formula; space group; system; theory; remark; result; experiment
Sc2InAl3N6; Amm2; +1% biaxial strain in the (001) plane; PET-OMAD-S (machine-learned potential); -; cell volume per atom 10 A^3/atom; -
In4Ga4P5As3; Cm; Cm order with 50% unlike pairs; r²SCAN; -; calculated minimum vertical band gap 0.712 eV; -
In2GaAl2P5; R3m; -; PBEsol; -; conduction-band effective mass 0.13 mₑ; -
HfPtSe4; P2/m; -; PBE+D3(BJ); -; ΔEf -0.8 eV per atom; -
SbNb2AsO10; Pm; +2.4% biaxial strain in the (001) plane; PET-OMAD-S (machine-learned potential); -; "strain energy 13.31 meV per atom; average in-plane stress (tensile positive) 6.833 GPa"; -
Al2BiBr; Cm; -; r2SCAN+D3(BJ)-ATM; doubtful; conduction-band effective mass 0.31 mₑ; -
Pb3Zr2O7; I4/mmm; -; PBE; -; hole effective mass (harmonic mean over directions) 0.552 mₑ; -
Co4C2AsCl; P-6m2; -; LAK; -; mean density of states in a window of roughly ±0.2 eV centred on EF 0.372 states/eV per atom; -
bcc elemental tin; -; -; GFN1-xTB (tight binding); -; total energy relative to the beta-tin structure -482.1 meV per atom; -
MnVAsP; P3m1; at 6 GPa; rSCAN; -; magnetization M 0.5 Bohr magnetons per atom; -
Y2GeSiO7; Pm; -; MACE-MPA-0 (machine-learned potential); -; "Voigt–Reuss–Hill shear modulus 53.13 GPa; E_VRH 135.6 GPa"; -
copper(I) tetrathiomolybdate; -; two-dimensional crystal; HSEsol; -; conduction band minimum below the vacuum level 4.4 eV; -
Ga2SeS; P-6m2; +1% uniaxial strain along [1-100]; GLLB-SC; -; hole effective mass (harmonic mean over directions) 0.357 mₑ; -
Ni4TiPbO8; F-43m; -; MACE-MPA-0 (machine-learned potential); not the ground state; lowest zone-center optical phonon frequency (negative if imaginary) 108.3 cm⁻¹; -
diamond-cubic germanium; Fd-3m; -; LDA; -; cell volume per atom 22 A^3/atom; volume 22.63 Å³/atom (diffraction)
Ga4Te2SeS; P3m1; -1.2% biaxial strain in the (0001) plane; PBEsol+D3(BJ); -; "strain energy 2.408 meV per atom; average in-plane stress (tensile positive) -1.239 GPa"; -
lithium chloride; I4/mmm; -; LDA; -; calculated band-gap energy 5.5 eV; LiCl (phase not stated): band gap 9.4 eV (minimum gap)
cadmium metastannate; R32; -0.8% biaxial strain in the (11-20) plane; PBEsol; -; cell volume per atom 13 A^3/atom; -
TaVC2; P63mc; -; LDA; -; "density 9.072 g/cm^3; average nearest-neighbour interatomic distance 1.973 Å; unit cell dimension a 3.510 Å; c-axis lattice parameter 8.779 Å; average of the 4 shortest interatomic distances from the V site 2.002 Å"; -
Rb2FBr; P4/mbm; -; MACE-MPA-0 (machine-learned potential); -; cell volume per atom 32 A^3/atom; -
Ta2Si4C5; R-3m; -; rVV10; -; "density 6.980 g/cm^3; average nearest-neighbour interatomic distance 1.970 Å; unit cell dimension a 3.100 Å; c-axis lattice parameter 45.82 Å; average of the 3 shortest interatomic distances from the Ta site 2.151 Å"; -
CrPd3Co2O6; C2/m; +1.5% biaxial strain in the (001) plane; PET-OMat-S (machine-learned potential); -; "strain energy 4.547 meV per atom; average in-plane stress (tensile positive) 4.292 GPa"; -
rhombohedral chromic chloride; -; -; LDA; -; highest spin moment of any atom 2.743 μB; ordered moment 2.86 μB (for Cr, at 5.5 K, by neutron diffraction, on a single crystal)
ScInGaAlS6; R3; -1.5% biaxial strain in the (11-20) plane; PBEsol; -; calculated band-gap energy 1.5 eV; -